Computed values

Experiment gives unstrained Ag (P63/mmc) a = 2.886, c = 10 Å (diffraction). With r2SCAN meta-GGA, we obtain for 4H-Ag (-3% uniaxial strain along [0001]) (remark: doubtful: the k-mesh, or the interpolation on it, may be too coarse) a c lattice constant of 9.285 angstrom, an average nearest-neighbor distance of 2.870 angstrom, a smallest first-neighbour distance of silver of 2.870 angstrom and a maximum distance from Ag to its first-shell neighbors of 2.924 angstrom. As measured, unstrained MgC2 (P42/mnm) has a = 3.934, c = 5.021 Å (powder, diffraction). As measured, unstrained MgC2 (tetragonal, P42/mnm) has a density of 2.07 g/cm³. With HSE06 hybrid DFT, we obtain for MgC2 [P4_2/mnm, no. 136] (+3% biaxial strain in the (100) plane) a c lattice constant of 5.090 angstrom, a density of 2.053 g/cc, an average nearest-neighbor distance of 1.547 angstrom, a smallest first-neighbour distance of carbon of 1.244 angstrom, a maximum distance from C to its first-shell neighbors of 1.244 angstrom and a strain perpendicular to the (100) plane of -3.234 %. With HSE06 hybrid DFT, we obtain for FeLa2LiO6 [R-3, no. 148] (-3% biaxial strain in the (11-20) plane) (remark: not the ground state) a c lattice constant of 12.66 angstrom, a density of 6.737 g/cc, an average nearest-neighbor distance of 1.957 angstrom, a smallest first-neighbour distance of lithium of 1.954 angstrom, a maximum distance from Li to its first-shell neighbors of 2.026 angstrom and a strain perpendicular to the (11-20) plane of 2.268 %. Calculations on TiMoTaO6 [P-31c] (-3% uniaxial strain along [11-20]) with r2SCAN meta-GGA yield a c lattice constant of 9.019 angstrom, a density of 6.942 g/cc, an average nearest-neighbor distance of 1.978 angstrom, a smallest first-neighbour distance of tantalum of 1.974 angstrom, a maximum distance from Ta to its first-shell neighbors of 1.993 angstrom and a mean ε_trans of 1.143 %. Calculations on Al2Ga3PSb4 [R3m, no. 160] (-3.6% uniaxial strain along [11-20]) with r2SCAN meta-GGA yield a c lattice constant of 52.55 angstrom, a density of 4.829 g/cc, an average nearest-neighbor distance of 2.548 angstrom, a smallest first-neighbour distance of aluminum of 2.610 angstrom, a maximum distance from Al to its first-shell neighbors of 2.671 angstrom and a mean ε_trans of 0.842 %. With r2SCAN meta-GGA, we obtain for Sc4BSb2 [I4/mmm, no. 139] (-1% biaxial strain in the (100) plane) a c lattice constant of 14.69 angstrom, a density of 4.758 g/cc, an average nearest-neighbor distance of 2.471 angstrom, a smallest first-neighbour distance of boron of 2.256 angstrom, a maximum distance from B to its first-shell neighbors of 2.329 angstrom and a strain perpendicular to the (100) plane of 0.307 %. In the lab, unstrained TlKCl4 (I41/a) shows a = 6.892, c = 15.327 Å (diffraction). With HSE06 hybrid DFT, we obtain for TlKCl4 [I4_1/a, no. 88] (+3% biaxial strain in the (100) plane) a c lattice constant of 16.18 angstrom, a density of 3.200 g/cc, an average nearest-neighbor distance of 2.583 angstrom, a smallest first-neighbour distance of chlorine of 2.446 angstrom, a maximum distance from Cl to its first-shell neighbors of 2.448 angstrom and a strain perpendicular to the (100) plane of -2.657 %. With r²SCAN+D3(BJ), we obtain for Sb3Se4 [R-3m, no. 166] (-1.2% uniaxial strain along [11-20]) a c lattice constant of 37.17 angstrom, a density of 5.956 g/cc, an average nearest-neighbor distance of 2.801 angstrom, a smallest first-neighbour distance of antimony of 2.737 angstrom, a maximum distance from Sb to its first-shell neighbors of 3.104 angstrom and a mean ε_trans of 0.939 %. Calculations on CdZnLa4As8 [I-42m, no. 121] (+0.5% uniaxial strain along [100]) with r2SCAN meta-GGA yield a c lattice constant of 21.39 angstrom, a density of 6.389 g/cc, an average nearest-neighbor distance of 2.779 angstrom, a smallest first-neighbour distance of lanthanum of 3.030 angstrom, a maximum distance from La to its first-shell neighbors of 3.470 angstrom and a mean ε_trans of -0.134 %. Calculations on Ga5B3N7P [P3m1, no. 156] with r²SCAN+rVV10 (remark: doubtful) yield a c lattice constant of 22.82 angstrom. As measured, Kr (P63/mmc) has c = 6.53 Å (film, 26 K). With HSE06+D3, we obtain for Kr [P6_3/mmc, no. 194] (remark: doubtful: two programs disagree under rev-vdW-DF2) a c lattice constant of 6.998 angstrom. Measurements on unstrained WIn6O12 (R-3) find a = 9.472, c = 8.939 Å (diffraction). Calculations on WIn6O12 [R-3, no. 148] (-1.5% biaxial strain in the (11-20) plane) with HSE06 hybrid DFT yield a c lattice constant of 8.815 angstrom, a density of 7.666 g/cc, an average nearest-neighbor distance of 2.014 angstrom, a smallest first-neighbour distance of indium of 2.062 angstrom, a maximum distance from In to its first-shell neighbors of 2.319 angstrom and a strain perpendicular to the (11-20) plane of 1.591 %.